[PBE0@PBE] otavite (CdCO3) (R-3c, rhombohedral): calculated smallest direct gap = 6.051 eV
[PBE+D3(BJ)] TaGaAs2Br2 (Pm, monoclinic): minimum optical phonon frequency ω_min at the Γ point (imaginary modes negative) = 41.46 cm-1
[DFT (PBE)] AgNiAu2 (F-43m, cubic): minimum optical phonon frequency ω_min at the Γ point (imaginary modes negative) = 104.0 cm-1
[vdW-DF2] Ti3SrBa2O9 (P-3m1, trigonal), -2% strain applied along the [11-20] axis: me* = 0.61 m_0
[DFT (LDA)] MnAgK2F6 (Fm-3m, cubic), constrained to the Rb2AgMnF6 lattice: magnetization M = 0.40 μ_B/atom
[DFT (PBE)] MnHgSTe (P4/mmm, tetragonal), under 1.5 GPa: magnetization M = 1.20 μ_B/atom
[AM05] CdCaAsBr (Pmm2, orthorhombic), under 1 GPa: me* = 0.24 m_0
[DFT (r2SCAN)] Al2CuAg (P-6m2, hexagonal), -1.5% (0001) biaxial strain, out-of-plane dimension fixed: average DOS within approximately ±0.2 eV of the Fermi level = 0.202 states/eV per atom, average in-plane normal stress (+ tensile, − compressive) = -4.448 GPa
[DFT (PBEsol)] Mg3ZnO4 (Pmm2), +1.5% biaxial strain in the (010) plane, other dimensions held (remark: without LO-TO splitting): top zone-centre optical mode = 529 cm-1
[rVV10] CdCl2-type CoCl2: maximum site-projected spin moment = 2.505 Bohr magnetons; vs measured: ordered moment 3.1 μB (rhombohedral, for Co, neutron diffraction)
[DFT (r2SCAN)] Ru2NiSi6 (I4/mmm): crystallographic density Dx = 5.577 g/cm3, mean nearest-neighbor separation = 2.381 Å, unit-cell parameter a = 3.796 Å, c-axis length = 17.74 Å, average distance from the Ru site to its 8 nearest neighbors = 2.446 Å
[DFT (PBE)] In2AuCo (Cmmm, orthorhombic), (100) plane strained biaxially by +2%: E(ε) − E(0) = 5.616 meV/atom, average in-plane normal stress (+ tensile, − compressive) = 2.339 GPa
[r2SCAN+D3(BJ)] ordered KCl0.5Br0.5 (R-3m, rhombohedral), (0001) plane strained biaxially by +1%: calculated smallest direct gap = 5.300 eV
[CHGNet 0.3.0 (machine-learned potential)] bcc Co: volume per atom = 11.0 Å^3/atom; vs measured: Co (Fm-3m): volume 11.13 Å³/atom (291 K, diffraction)
[GLLB-SC] AgNCO (R3m), on the lattice of NaNCO: orientationally averaged effective hole mass (harmonic average) = 1.095 m_0
[PBEsol+D3(BJ)] In2CdSe4 (I-42m, tetragonal): volume per atom = 26.5 Å^3/atom